Na2LiSbO4 in P-6m2, No. 187, +0.5% (0001) biaxial strain by r²SCAN+D3(BJ) → V/N 13 Å3/atom
aluminum scandium tantalum oxide AlScTa2O8 in I-4, No. 82 by MACE-MPA-0 (machine-learned potential) → V/N 11 Å3/atom
rock-salt InN in Fm-3m by SCAN → V/N 13 Å3/atom; vs expt.: InN (P63mc): volume 15.39 Å³/atom (diffraction)
TiO2-II in Pbcn, No. 60, +0.8% axial strain in the [001] direction by Buckingham (force field) → V/N 10 Å3/atom; vs expt.: unstrained TiO2 (P42/mnm): volume 10.40 Å³/atom (diffraction)
SiGe9 in Imm2 by PET-OMat-S (machine-learned potential) → V/N 24 Å3/atom
Cd3AsSb in Cmme, No. 67 by DFT (PBE) → V/N 29 Å3/atom
Fe-Co-Ni compound Fe6Co5Ni in Cmmm, No. 65 by DFT (PBEsol) → V/N 11 Å3/atom
Fe in Im-3m, +0.8% biaxial strain in the (001) plane by EAM (force field) → V/N 12 Å3/atom; vs expt.: unstrained Fe (Im-3m): volume 11.78 Å³/atom (298 K, diffraction)
cubic BaZrO3 in Pm-3m, No. 221, -1% axial strain in the [111] direction by RPBE → V/N 15 Å3/atom; vs expt.: unstrained BaZrO3 (Pm-3m): volume 14.73 Å³/atom (diffraction)
hexagonal Ag2O in P-3m1 by PBE+D4 → V/N 14 Å3/atom; vs expt.: Ag2O (Pn-3m): volume 17.98 Å³/atom (diffraction)
Ta3W2Al5 in P4/mmm by DFT (PBEsol) → V/N 16 Å3/atom
sodium copper selenide NaCuSe in P4/nmm, No. 129 by PBE+D3(BJ)+U → V/N 18 Å3/atom; vs expt.: volume 19.11 Å³/atom (diffraction)
lead nickel oxide PbNi2O3 in Cmmm, No. 65, at 6 GPa by SevenNet-0 (machine-learned potential) (remark: doubtful: it relaxed to a cell whose proportions differ from the given one's by over 8%) → V/N 13 Å3/atom
spinel Zr3N4 by DFT (PBEsol) → V/N 13 Å3/atom; vs expt.: Zr3N4 (I-43d): volume 10.94 Å³/atom (diffraction)
magnesium indium aluminum oxide MgInAlO4 in R3m, No. 160, +1.6% (0001) biaxial strain by MACE-MPA-0 (machine-learned potential) → V/N 12 Å3/atom
zirconium titanium nitride ZrTi5N6 in C2/m, No. 12, +2.4% axial strain in the [010] direction by GFN1-xTB (tight binding) → V/N 9 Å3/atom